Computed values

compound, space group, system, experiment, theory, remark, result
chalcopyrite CuAlSe₂, -, -, band gap = 2.67 eV (chalcopyrite), GGA-PBEsol, -, theoretical largest Eg near the Fermi energy 0.949 eV; theoretical highest occupied to lowest unoccupied eigenvalue gap 0.949 eV
CaAl₂Te₄, "Cccm, orthorhombic", "Bi_{Te} (site 2 of 2), 1 in 16", -, HSE06, doubtful, theoretical largest Eg near the Fermi energy 0.761 eV
SrAsH, "R3m, rhombohedral", "V_{Sr}⁰, 36-atom cell", -, r²SCAN, -, theoretical largest Eg near the Fermi energy 1.174 eV; theoretical highest occupied to lowest unoccupied eigenvalue gap 0.000 eV
Lu3ScO6, R-3, -, -, HSE06, -, theoretical largest Eg near the Fermi energy 5.910 eV; theoretical highest occupied to lowest unoccupied eigenvalue gap 5.910 eV
Ca₂Al₂O₅, "Ima2, orthorhombic", "Zn_{Ca}, 1 in 8", -, evGW0@r2SCAN, -, theoretical largest Eg near the Fermi energy 5.700 eV; theoretical highest occupied to lowest unoccupied eigenvalue gap 5.700 eV
AgAlSnSe₄, "I4̄, tetragonal", "Te_{Se}, 1 in 20", undoped AgAlSnSe4 (tetragonal): band gap = 1.85 eV, optPBE-vdW, -, theoretical largest Eg near the Fermi energy 1.089 eV; theoretical highest occupied to lowest unoccupied eigenvalue gap 1.089 eV
SrUSe₂O₈, "P1̄, triclinic", "F_{O} (site 5 of 8), 1 in 16", -, HSE06, doubtful, theoretical largest Eg near the Fermi energy 2.354 eV
Rb₃MgH₅, "I4/mcm, tetragonal", "Na_{Rb} (8-fold site), 1 in 12", -, r²SCAN, -, theoretical largest Eg near the Fermi energy 3.377 eV; theoretical highest occupied to lowest unoccupied eigenvalue gap 3.377 eV
HfZr₃S₄Se₄, "P1, triclinic", -, -, HSE06+D3(BJ), -, theoretical largest Eg near the Fermi energy 0.890 eV; theoretical highest occupied to lowest unoccupied eigenvalue gap 0.890 eV
BaZrWN4, P21/m, "neutral N vacancy (site 2 of 3), 28-atom cell", -, HSE06, -, theoretical largest Eg near the Fermi energy 1.077 eV; theoretical highest occupied to lowest unoccupied eigenvalue gap 0.626 eV; net spin magnetization integrated over the cell 1 μ_B; maximum local spin moment 0.129 μ_B
Cu₂HfSe₃, "P1̄, triclinic", "P_{Se} (next to 3 Cu and 3 Hf), 1 in 12", -, optB88-vdW, -, theoretical largest Eg near the Fermi energy 0.294 eV; theoretical highest occupied to lowest unoccupied eigenvalue gap 0.000 eV
RbCrC₂O₆, "R3̄, rhombohedral", "Si_{C}, 1 in 8", -, GW (G₀W₀@HSE06), -, theoretical largest Eg near the Fermi energy 6.241 eV; theoretical highest occupied to lowest unoccupied eigenvalue gap 6.241 eV
Cs₂Ag₂ZrS₃Se, "P1, triclinic", "Zr_{Ag}⁰ (site 2 of 2), 36-atom cell", -, DD-PBE0, -, theoretical largest Eg near the Fermi energy 1.579 eV; theoretical highest occupied to lowest unoccupied eigenvalue gap 1.489 eV; net spin magnetization integrated over the cell 1 μ_B; maximum local spin moment 0.203 μ_B
RbAlC₂O₆, "R3̄, rhombohedral", "Co_{Al}, 1 in 4", -, HSE06, doubtful, theoretical largest Eg near the Fermi energy 2.694 eV
monoclinic LaTaO₄, -, "Eu_{La}, 1 in 4", -, HSE06, doubtful, theoretical largest Eg near the Fermi energy 3.424 eV
Pb₂CdS₂Se, "I4/mmm, tetragonal", "P_{S}, 10% P", -, HSE06, -, theoretical largest Eg near the Fermi energy 0.261 eV; theoretical highest occupied to lowest unoccupied eigenvalue gap 0.000 eV
Na2SnBr4, Cmmm, "In substituting for Sn, 1 in 4", -, HSE06, -, theoretical largest Eg near the Fermi energy 1.153 eV; theoretical highest occupied to lowest unoccupied eigenvalue gap 0.815 eV; net spin magnetization integrated over the cell 1 μ_B; maximum local spin moment 0.404 μ_B
C54 RuAl₂, -, -, "band gap = 0.3 eV (polycrystal, 95% dense, Arrhenius fit of resistivity above 500 K)", HISS, -, theoretical largest Eg near the Fermi energy 0.754 eV; theoretical highest occupied to lowest unoccupied eigenvalue gap 0.754 eV
In₅Ga₃Te₂Se₆, "P1, triclinic", "Bi_{Se} (site 3 of 6), 1 in 12", -, HSE06+D3(BJ), -, theoretical largest Eg near the Fermi energy 0.830 eV; theoretical highest occupied to lowest unoccupied eigenvalue gap 0.000 eV
Cd₃Zn₄Te₇, "P1, triclinic", -, -, r²SCAN, -, theoretical largest Eg near the Fermi energy 1.413 eV; theoretical highest occupied to lowest unoccupied eigenvalue gap 1.413 eV
MgAl₂O₄, "Cmcm, orthorhombic", "As_{Al}, 1 in 20", -, rev-vdW-DF2, -, theoretical largest Eg near the Fermi energy 3.830 eV; theoretical highest occupied to lowest unoccupied eigenvalue gap 3.830 eV
K4Re2OCl10, Fmmm, -, -, SOGGA11-X, "not the ground state; doubtful: a hybrid seldom loses a moment, so this one has probably kept a false state from its start", theoretical largest Eg near the Fermi energy 4.721 eV; theoretical highest occupied to lowest unoccupied eigenvalue gap 4.721 eV; maximum local spin moment 0.000 μ_B
Zr₂N₂O, "Immm, orthorhombic", "vanadium-for-Zr substitution, under +3% of biaxial strain in the (100) plane (on the ordered crystal's own axes), 10% V", -, PBEsol+U, doubtful, theoretical largest Eg near the Fermi energy 1.353 eV
α-Ga₂O₃, "R3̄c, rhombohedral", "As_{Ga}, 1 in 16", "undoped Ga2O3 (α, corundum, R-3c): band gap = 5.1 eV", HISS, -, theoretical largest Eg near the Fermi energy 3.611 eV; theoretical highest occupied to lowest unoccupied eigenvalue gap 3.611 eV
MgMnC₂O₆, "R3̄, rhombohedral", "F_{O}, 1 in 18", -, HSE06, -, theoretical largest Eg near the Fermi energy 3.680 eV; theoretical highest occupied to lowest unoccupied eigenvalue gap 3.680 eV; net spin magnetization integrated over the cell 14 μ_B; maximum local spin moment 4.503 μ_B
SrHI, -, sheet, -, GGA-PBEsol, -, theoretical largest Eg near the Fermi energy 3.742 eV; theoretical highest occupied to lowest unoccupied eigenvalue gap 3.742 eV
In₃GaP₄, "P4̄m2, tetragonal", "Pb_{Ga}, 1 in 4", "In0.75Ga0.25P (P63mc): band gap = 1.6 eV (nanostructure, 10 K, photoluminescence assigned to band-to-band emission)", r2SCAN+SOC, -, theoretical largest Eg near the Fermi energy 0.505 eV; theoretical highest occupied to lowest unoccupied eigenvalue gap 0.000 eV
bismuth tetroxide, P-1, "substitutional Ir on the Bi site (6-fold site), 1-in-12 replacement", "undoped BiO2 (monoclinic, C2/c): optical gap = 2.0 eV (powder, UV-Vis diffuse reflectance)", HSE06, doubtful, theoretical largest Eg near the Fermi energy 0.920 eV
Zn₂TiO₄, "P4₃22, tetragonal", "Se_{Zn} (6-fold site), 1 in 8", "undoped Zn2TiO4 (cubic inverse spinel, Fd-3m): optical gap = 3.56 eV (direct Tauc plot, phase assigned within multiphase powder, diffuse reflectance Tauc plot)", DSH, doubtful, theoretical largest Eg near the Fermi energy 2.617 eV
Ge₇Si₅, "Pm, monoclinic", -, -, DD-RSH-CAM, -, theoretical largest Eg near the Fermi energy 0.923 eV; theoretical highest occupied to lowest unoccupied eigenvalue gap 0.923 eV
Ag₃PSe₄, "Pmn2₁, orthorhombic", "Au_{Ag} (site 1 of 2), 16.7% Au", -, HSE06, doubtful: this method may have relaxed the cell to another structure than the given one, theoretical largest Eg near the Fermi energy 1.194 eV; theoretical highest occupied to lowest unoccupied eigenvalue gap 1.194 eV
Na₂In₂SiS₆, "Cc, monoclinic", "Sᵢ⁰, 44-atom cell", "undoped Na2In2SiS6 (monoclinic, Cc): band gap = 3.27 eV", HISS, -, theoretical largest Eg near the Fermi energy 3.175 eV; theoretical highest occupied to lowest unoccupied eigenvalue gap 3.175 eV